| Crystal | Space group | Case | Functional | Remark | Result | lab value |
|---|---|---|---|---|---|---|
| monoclinic Bi2O3 | - | r2SCAN-optimized structure | QSGW | - | theoretical least direct gap 4.59 eV | Bi2O3 (β, tetragonal, P-421c): band gap = 2.58 eV |
| matlockite-type BiOBr | - | - | r2SCAN, corrected for spin-orbit coupling | - | formation energy -1.08 eV per atom | formation enthalpy = -297 kJ/mol |
| rock-salt NaBr | - | cell and ions relaxed in r2SCAN+rVV10 | G₀W₀@r2SCAN, plus r2SCAN's shift by spin-orbit coupling | - | theoretical band gap 7.14 eV | band gap = 7.5 eV (rock-salt, approximate) |
| rock-salt CaS | Fm-3m | - | PBE0 | - | theoretical band gap 4.11 eV | band gap = 4.41 eV |
| hcp Lu | - | - | HSE06 | - | bulk modulus 48 GPa | bulk modulus = 48 GPa (polycrystal, 298 K) |
| GdVO4 | No. 141 | - | optB88-vdW | - | isotropic shear modulus 45.9 GPa; isotropic Young's modulus 123 GPa; isotropic Poisson's ratio 0.340; elastic constant C11 233 GPa; elastic constant C12 44.7 GPa; elastic constant C13 81.1 GPa | - |
| FeAl | No. 221 | - | LAK | in its own antiferromagnetic order | magnetic moment 0.00 μB per atom | - |
| Ag2GeS3 | No. 36 | r2SCAN-optimized structure | DD-RSH-CAM with spin-orbit coupling | - | theoretical band gap 2.04 eV | optical gap = 2.04 eV (extrapolated as for an indirect gap, at an unstated temperature, by diffuse reflectance, on a polycrystalline sample) |
| GdCd4O(BO3)3 | No. 8 | - | vdW-DF-cx | - | volume 12.0 Å³ per atom | volume = 12.04 Å³/atom (293 K, diffraction) |
| Yb2CdS4 thiospinel | - | - | r2SCAN, corrected for spin-orbit coupling | - | formation energy -1.71 eV per atom | - |
| 3R-ZrCl2 | R3m | - | r2SCAN+D4 | - | lattice constant a 3.397 Å; lattice constant c 19.695 Å | a = 3.382, c = 19.378 Å (3-layer polytype, single crystal, single-crystal X-ray diffraction) |
| paraelectric SbSI | Pnma | - | HSE06+D3 | - | isotropic shear modulus 16.4 GPa; isotropic Young's modulus 40.5 GPa; isotropic Poisson's ratio 0.237; elastic constant C11 41.8 GPa; elastic constant C12 13.7 GPa; elastic constant C13 9.8 GPa | - |